Simulation summary

At the GGA-PBEsol level, trigonal Sc2InGaO6 (scandium indium gallium oxide) in P-3m1 shows an atomic volume of 12.1 Å^3/atom.

At the PET-OMAD-S (machine-learned potential) level, trigonal BaCd2N2 (barium cadmium nitride) in P-3m1 shows an atomic volume of 17.5 Å^3/atom.

At the r²SCAN level, orthorhombic ordered Mg0.25Zn0.75Se in Pmm2 shows an atomic volume of 23.6 Å^3/atom.

According to DFT-LDA, YAlN2 in P3m1 (-1.5% uniaxial strain along [1-100]) has an atomic volume of 13.7 Å^3/atom.

At the GGA-PBEsol level, rhombohedral intermetallic PdAu2Sn4 in R-3m (+2% uniaxial strain along [0001]) shows an atomic volume of 22.7 Å^3/atom.

Experimentally, unstrained BaSi2 (Pnma) has a volume of 29.03 Å³/atom (diffraction). At the SG4 level, orthorhombic barium silicide (+0.8% biaxial strain in the (010) plane) shows an atomic volume of 27.7 Å^3/atom.

At the GGA-PBEsol level, tetragonal intermetallic VPd2Pt in P4/mmm (-0.8% biaxial strain in the (100) plane) shows an atomic volume of 14.1 Å^3/atom.

At the PET-MAD-S 1.6 (machine-learned potential) level, orthorhombic intermetallic AuAgIn3Sn in Pmm2 (at 4.5 GPa) shows an atomic volume of 22.7 Å^3/atom.

At the B3LYP+SOC level, ZnTl2SiP4 in I-42m shows an atomic volume of 23.8 Å^3/atom.

At the optPBE-vdW level, trigonal In3GaAl2N6 (indium gallium aluminum nitride) in P3m1 (+1.2% biaxial strain in the (0001) plane) shows an atomic volume of 13.8 Å^3/atom.

Measurements on Al (Fm-3m) find a volume of 16.41 Å³/atom (diffraction). At the PET-MAD-S 1.6 (machine-learned potential) level, Al in I4/mmm shows an atomic volume of 16.5 Å^3/atom.

At the DFT-LDA level, rhombohedral ZrNiSi4 (zirconium nickel silicide) in R-3m shows an atomic volume of 15.1 Å^3/atom.

In experiments on unstrained Bi2SeO5 (Aem2), the volume is 15.91 Å³/atom (293 K, diffraction). According to rVV10, alpha-Bi2SeO5 (+0.8% uniaxial strain along [001]) has an atomic volume of 16.5 Å^3/atom.

According to r2SCAN+rVV10, rhombohedral ordered Sc0.6Al0.4N in R-3m has an atomic volume of 10.1 Å^3/atom.

At the MS2 level, rhombohedral intermetallic BaZn2Al in R-3m shows an atomic volume of 24.7 Å^3/atom.

According to SOGGA, tetragonal intermetallic Co8Sn in I4/mmm has an atomic volume of 11.2 Å^3/atom.

In experiments on unstrained YTaO4 (P2/c), the volume is 12.21 Å³/atom (diffraction). According to r2SCAN+SOC, M-yttrium orthotantalate in C2/c (+1% uniaxial strain along [100]) has an atomic volume of 12.3 Å^3/atom.

When SrAgBi (P63/mmc) at ambient pressure is measured, the volume is 29.10 Å³/atom (diffraction). According to WC, SrAgBi in I41md (at 2 GPa) has an atomic volume of 29.2 Å^3/atom.

According to HSE, MgNi in P4/mmm has an atomic volume of 13.7 Å^3/atom.

At the r²SCAN level, tetragonal Ta2V2Si4SbP3 in I4mm shows an atomic volume of 15.0 Å^3/atom.

At the r²SCAN level, MoSi2-type Au2Al (-1% biaxial strain in the (001) plane) shows an atomic volume of 16.3 Å^3/atom.

According to PET-OMAD-S+D3(BJ) (machine-learned potential), tetragonal CsMgAgTe2 (cesium magnesium silver telluride) in I-4m2 has an atomic volume of 29.7 Å^3/atom.

At the GGA-PBEsol level, rhombohedral intermetallic IrRh in R-3m shows an atomic volume of 13.8 Å^3/atom.

At the MACE-MPA-0 (machine-learned potential) level, orthorhombic K2PdClBr3 in Amm2 shows an atomic volume of 35.7 Å^3/atom.